Compound & Space group & System & Theory & Remark & Result & measured \\
\hline
galena (PbS) & Fm-3m & +3% biaxial strain in the (111) plane & DFT-PBEsol & - & calculated energy gap 0.00 eV & unstrained PbS (cubic, Fm-3m): band gap 0.41 eV (298 K) \\
PtBiSe & No. 198 & - & PET-OMAD-S (machine-learned potential) & - & incompressibility 100 GPa & - \\
Ge3C & No. 115 & - & DFT-PBEsol & - & elastic-constant Debye temperature TD 434.1 K & - \\
BN & No. 216 & at 4 GPa & PET-MAD-S 1.6 (machine-learned potential) & - & atomic volume 5.8 Å^3/atom & BN (F-43m) at ambient pressure: volume 5.91 Å³/atom (diffraction) \\
InBN2 & No. 115 & - & DFT-HSE06 & - & calculated smallest direct gap 1.982 eV & - \\
ZnO & F-43m & -1% biaxial strain in the (001) plane & PBE0@PBE & - & calculated energy gap 3.17 eV & unstrained ZnO (zinc blende, F-43m): band gap 3.27 eV \\
Zr2NbCN2 & No. 107 & - & DFT-r2SCAN & - & density of states N(E) averaged over approximately EF ± 0.2 eV 0.310 states/eV per atom; polarization-averaged intraband plasma energy 6.510 eV; bare in-plane plasma frequency ωp,ab 7.555 eV; Drude plasma frequency for light polarized along c 3.603 eV; direction-averaged resistivity scaling figure of merit (ρ0λ) 9.207 10⁻¹⁶ Ω m²; (ρλ)_ab 7.058 10⁻¹⁶ Ω m² & - \\
wurtzite AlN & - & (0001) in-plane biaxial strain of +2% & DFT-r2SCAN & - & electron band mass 0.30 m_0 & - \\
ordered Cd0.5Zn0.5S & No. 115 & - & DFT-PBEsol & without LO-TO splitting & highest phonon wavenumber at q = 0 (without LO–TO splitting) 307 cm-1 & - \\
TaZr2TiN4 & No. 123 & cell parameters taken from HfZr2TiN4 & DFT-r2SCAN & - & density of states N(E) averaged over approximately EF ± 0.2 eV 0.402 states/eV per atom & - \\
BAl2P2As & I-4m2 & - & SCAN & - & atomic volume 18.0 Å^3/atom & - \\
A-type La2O3 & - & at 8 GPa & HSE06@PBE & - & calculated smallest direct gap 5.732 eV & La2O3 (C-form, Ia-3): optical gap 5.6 eV (film, onset of strong absorption, UV absorption edge) \\
delafossite AgInO2 & - & (0001) plane strained biaxially by +1%, remaining dimensions unchanged & DFT-PBEsol & - & strain-induced change in total energy 1.703 meV/atom; mean in-plane stress (negative in compression) 2.362 GPa & - \\
periclase (MgO) & - & (001) in-plane biaxial strain of -0.5% & PBE+D3(BJ) & - & strain-induced change in total energy 0.496 meV/atom; mean in-plane stress (negative in compression) -1.821 GPa & - \\
InAlP2 & P3m1 & - & DFT-PBEsol & - & electron band mass 0.35 m_0 & - \\
RhPtNiAl3 & P4mm & - & DFT-r2SCAN & - & atomic volume 13.1 Å^3/atom & - \\
zinc-blende ZnSe & F-43m & -0.8% uniaxial strain along [001] & DFT-PBEsol & - & longitudinal sound speed in the polycrystalline material 4.412 km/s; transverse acoustic velocity vT in polycrystalline form 2.309 km/s; elastic-constant Debye temperature TD 273.4 K & unstrained ZnSe (F-43m): longitudinal speed of sound 4.27 km/s (298 K), transverse speed of sound 2.46 km/s, Debye temperature 270 K (calorimetric, T to 0 limit, from fit to heat capacity data) \\
Mo2RuCu & P4mm & - & PET-OMat-S (machine-learned potential) & - & C11 257.5 GPa; C12 214.6 GPa; C13 194.8 GPa; C33 315.5 GPa; C44 -7.87 GPa & - \\
alpha-rhombohedral B & - & (0001) in-plane biaxial strain of -1% & DFT-PBEsol & - & strain perpendicular to the (0001) plane 0.159 % & - \\
ceria (CeO2) & Fm-3m & at 2.5 GPa & DFT-PBEsol & without LO-TO splitting & highest phonon wavenumber at q = 0 (without LO–TO splitting) 444 cm-1 & CeO2 (fluorite, Fm-3m) at ambient pressure: highest zone-centre phonon 465 cm⁻¹ \\
omega-Ti & - & at 3 GPa & DFT (LDA) & doubtful: the average over energy may be far from the value at the Fermi level itself, and can even change the other way & density of states N(E) averaged over approximately EF ± 0.2 eV 0.959 states/eV per atom & - \\
rock salt ScSe & - & - & DFT-PBE & - & incompressibility 83 GPa & - \\
wurtzite ZnS & P63mc & -2% biaxial strain in the (11-20) plane & DFT-PBEsol & - & cell length a 3.741 Å; cell parameter along the c axis 6.078 Å; D_calc 4.309 g/cc; mean nearest-neighbor separation 2.297 Å; shortest Zn nearest-neighbour distance 2.297 Å; longest Zn bond length in the first coordination shell 2.308 Å & unstrained ZnS (P63mc): a = 3.823 Å (298 K, powder X-ray diffraction); unstrained ZnS (wurtzite 2H, P63mc): density 4.09 g/cm³ (X-ray density) \\
CaCN2 & No. 166 & (0001) in-plane biaxial strain of -0.8% & DFT-r2SCAN & - & atomic volume 14.4 Å^3/atom & unstrained CaCN2 (R-3m): volume 14.54 Å³/atom (diffraction) \\
Nb3In & Pm-3n & - & MS2 & - & density of states N(E) averaged over approximately EF ± 0.4 eV 1.282 states/eV per atom & - \\
B2AsSb & No. 115 & - & DFT (LDA) & - & calculated smallest direct gap 0.896 eV & - \\
Pb2SnSSe2 & No. 107 & - & DFT-PBEsol & - & modulus of rigidity (Hill average) 29.99 GPa; E_Hill 76.25 GPa; C11 94.60 GPa; C12 58.85 GPa; C13 12.71 GPa; C33 142.1 GPa & - \\
La4O4SeS & No. 12 & - & DFT-PBE & - & formation energy from the elements -3.13 eV/atom & - \\
Hg4SeS3 & P-43m & - & PBE0 & - & calculated energy gap 0.00 eV & - \\
TiSiC2 & P-4m2 & on the lattice of GeSiC2 & DFT (LDA) & - & lowest zone-center optical phonon frequency (negative if imaginary) 259.6 cm-1 & - \\
cubic diamond (C) & - & - & GFN1-xTB (tight binding) & - & electron band mass 0.37 m_0 & electron mass 0.386 m_e (diamond, single crystal, conductivity, time-resolved cyclotron resonance) \\
ZrTaNb2N4 & No. 99 & - & r2SCAN+SOC & - & calculated energy gap 0.00 eV & - \\